Calculations on trigonal Pt2SnS6 (space group #162) with r2SCAN+rVV10 yield a magnetization M of 0.00 μ_B/atom.

Calculations on orthorhombic Cs2Au2ICl5 (space group #65) with r2SCAN+rVV10 yield a magnetization M of 0.00 μ_B/atom.

With GGA-PBE, we obtain for tetragonal LaNi3Al5 (space group #99) a magnetization M of 0.00 μ_B/atom.

With r2SCAN+U, we obtain for trigonal NaOsMoO6 (space group #143) a magnetization M of 0.00 μ_B/atom.

Calculations on trigonal KMnCrCl6 (space group #149) with GGA-PBE yield a magnetization M of 0.22 μ_B/atom.

With r²SCAN, we obtain for rhombohedral Rh2Sb3P3 (space group #148) a magnetization M of 0.00 μ_B/atom.

Calculations on triclinic Rb2CuHgBr6 (space group #1) with r2SCAN+rVV10 yield a magnetization M of 0.00 μ_B/atom.

Calculations on rhombohedral Eu2SbI (space group #166) with r2SCAN+rVV10 (remark: the magnetic order is undecided) yield a magnetization M of 0.00 μ_B/atom.

Calculations on hexagonal CsTaTe3 (space group #186) with r²SCAN yield a magnetization M of 0.00 μ_B/atom.

With r²SCAN, we obtain for orthorhombic Sc3NiC4 (space group #71) a magnetization M of 0.00 μ_B/atom.

Calculations on γ-CuBr (space group F-43m) with GGA-PBE yield a magnetization M of 0.00 μ_B/atom.

Calculations on tetragonal Cs2LiYBi2 (space group #137) with r2SCAN+rVV10 yield a magnetization M of 0.00 μ_B/atom.

Calculations on K2NiF4-type Sr2RuO4 with GGA-PBE yield a magnetization M of 0.08 μ_B/atom.

With r²SCAN, we obtain for rhombohedral Pb4Cu3MnO12 (space group #146) a magnetization M of 0.00 μ_B/atom.

Calculations on BaSrRhH5 (space group P4/nmm) with r²SCAN yield a magnetization M of 0.00 μ_B/atom.

Calculations on cubic BaSrNiMoO6 (space group #216) with r²SCAN yield a magnetization M of 0.00 μ_B/atom.

Calculations on Y3Mn3Te8 (space group R-3m) with GGA-PBE yield a magnetization M of 0.29 μ_B/atom.

With r2SCAN+rVV10, we obtain for tetragonal CsRb2Br3 (space group #139) a magnetization M of 0.00 μ_B/atom.

With r²SCAN, we obtain for rhombohedral Ce2Ru9Zn8 (space group #166) a magnetization M of 0.32 μ_B/atom.

Calculations on Ni2SnGe (space group Pmmn) with r²SCAN yield a magnetization M of 0.00 μ_B/atom.

With r2SCAN+rVV10, we obtain for monoclinic Fe(SCN)2 (space group #12) a magnetization M of 0.00 μ_B/atom.

Calculations on quaternary Heusler MnFeCoGe with r²SCAN yield a magnetization M of 1.01 μ_B/atom. In the lab, it shows a saturation moment per atom of 1.05 μB (polycrystal, 3 K, vibrating sample magnetometry).

Calculations on trirutile-type LiV2F6 with r2SCAN+rVV10 yield a magnetization M of 0.56 μ_B/atom.

With r²SCAN, we obtain for D03 Cu3Al a magnetization M of 0.00 μ_B/atom.